DFT results

PBEsol gives magnesium silicon nitride in P3m1 (on the lattice of MgGeN2) a Voigt–Reuss–Hill shear modulus of 71.28 GPa, a Young's modulus (Voigt–Reuss–Hill average) of 172.4 GPa, a single-crystal elastic constant C11 of 208.2 GPa, a single-crystal elastic constant C12 of 66.46 GPa and a single-crystal elastic constant C13 of 31.32 GPa. Experimentally, unstrained MgSiN2 (Pna21) has a shear modulus of 113 GPa (powder) and a Young's modulus of 281 GPa (ceramic).
r²SCAN+rVV10 gives ordered W0.5Mo0.5Se2 in P-6m2 a Voigt–Reuss–Hill shear modulus of 36.27 GPa, a Young's modulus (Voigt–Reuss–Hill average) of 87.85 GPa, a single-crystal elastic constant C11 of 194.2 GPa, a single-crystal elastic constant C12 of 44.21 GPa and a single-crystal elastic constant C13 of 10.93 GPa.